Simulation summary

Compound	Symmetry	System	Method	Remark	Result	measured
Fe3Al2Si3	P-1	-	DFT (PBEsol)	-	volume per atom 11.9 Å³/atom	volume 12.54 Å³/atom (293 K, diffraction)
Ru3PtO8	Cmmm	-	DFT (PBEsol)	-	ΔEf -1.03 eV per atom	-
β-trigermanium tetranitride	P63/m	(0001) surface plane, film 4.7 angstroms in thickness	HSE06@PBE	-	E_vac − E_VBM 6.94 eV	-
Ge3C	P3m1	-	PBE+D3(BJ)	-	DOS within ~0.4 eV of EF 0.146 states/eV per atom	-
ordered AlAs0.5Sb0.5	R3m	Mg atom occupying an Al lattice site (Mg_Al) (next to 3 As and 1 Sb), 1-in-14 replacement	PET-OMat-S (machine-learned potential)	-	substitutional energy -0.07 eV	-
Sr2TiNbO6	P4/mmm	Mn substituting for Ti, 1 in 4	HSE06 hybrid DFT	-	total spin moment per cell 3.439 μB; maximum spin magnetic moment on a single atom 4.106 μB	-
Sc3RuIr2P3	Amm2	-	DFT (PBE)	doubtful: it includes the strain energy of another functional's geometry	ΔEf -1.19 eV per atom	-
MgHfO3	R3c	-	DFT (PBE)	-	volume per atom 11.6 Å³/atom	-
B4NP3	Pmm2	neutral P-site vacancy (V_P) (site 2 of 2), pure-element reservoirs, 32-atom supercell	DFT (PBEsol)	doubtful: it includes the strain energy of another functional's geometry	defect formation enthalpy ΔHf 5.05 eV	-
Co2Ni	P-3m1	(0001) surface plane, film 12.0 angstroms in thickness	MEAM (force field)	-	surface energy γ 1.73 J/m^2	-
ordered InTe0.5Se0.5	-	As atom occupying a Te lattice site (As_Te) in a sheet, 1-in-9 replacement	DFT (PBEsol)	-	lattice constant a 4.100 Å; z_max − z_min of the atomic positions 5.556 Å; average distance from the dopant site to its 3 nearest neighbors 2.619 Å; ΔA_atom/A_atom -2.276 %	-
Nb2WMoS8	Pmm2	In atom occupying a Nb lattice site (In_Nb) (site 2 of 2), 1-in-4 replacement	r²SCAN+rVV10	-	lattice constant a 3.285 Å; length of lattice vector b 12.26 Å; lattice parameter c 5.691 Å; average distance from the dopant site to its 6 nearest neighbors 2.572 Å; relative change in mean atomic volume 2.828 %	-
TiWCP	R3m	(11-20) surface plane, film 7.8 angstroms in thickness	r2SCAN meta-GGA	-	workfunction 4.27 eV	-
In3Se2S	Cm	-	PBE+D3(BJ)	-	volume per atom 28.0 Å³/atom	-
SnGeSi2O8	Imm2	-	rigid-ion Morse (force field)	-	maximum zone-centre phonon frequency ω_max of the modelled cell 1025 cm^-1	-
In2Al3As5	C2	Sn substituting for Al (site 1 of 2), 1 in 9	DFT (PBE)	-	lattice constant a 13.28 Å; length of lattice vector b 5.959 Å; lattice parameter c 9.394 Å; average distance from the dopant site to its 4 nearest neighbors 2.704 Å; relative change in mean atomic volume 2.737 %	-
scheelite-type hafnium germanate	-	neutral O-site vacancy (V_O), supercell of 24 atoms	DFT (PBEsol)	-	calculated largest gap near EF 2.659 eV; calculated HOMO-LUMO gap 2.659 eV	-
Hf2ZrTiO8	I-4	neutral interstitial Ti (Ti_i), pure-element reservoirs, 24-atom supercell	DFT-LDA	doubtful: it includes the strain energy of another functional's geometry	defect formation enthalpy ΔHf 0.73 eV	-
InAlS3	R-3	Hg substituting for Al, 1 in 6	DFT (PBEsol)	doubtful	total spin moment per cell 0.000 μB; maximum spin magnetic moment on a single atom 0.000 μB	-
Zr6CN3	R3	O substituting for N (site 3 of 3), 1 in 12	DFT (PBE)	-	DOS within ~0.4 eV of EF 0.525 states/eV per atom	-
Zr3GeO8	I-42m	Lu atom occupying a Zr lattice site (Lu_Zr) (4-fold site), 1-in-6 replacement	r2SCAN meta-GGA	-	substitutional energy 2.63 eV	-
In5AlAs6	Cm	Se atom occupying an As lattice site (Se_As) (site 5 of 6), 1-in-18 replacement	DFT (PBEsol)	-	lattice constant a 14.15 Å; length of lattice vector b 4.266 Å; lattice parameter c 12.06 Å; average distance from the dopant site to its 4 nearest neighbors 2.686 Å; relative change in mean atomic volume 0.893 %	-
FeRh2Ni	P-6m2	(11-20) surface plane, film 6.5 angstroms in thickness	PET-OMat-S (machine-learned potential)	-	surface energy γ 2.24 J/m^2	-
Fe14CoPd	Pm-3m	-	EAM (force field)	-	transverse sound velocity vt of the polycrystalline aggregate 3.043 km/s; Debye temperature ΘD from the average sound velocity 444.8 K	-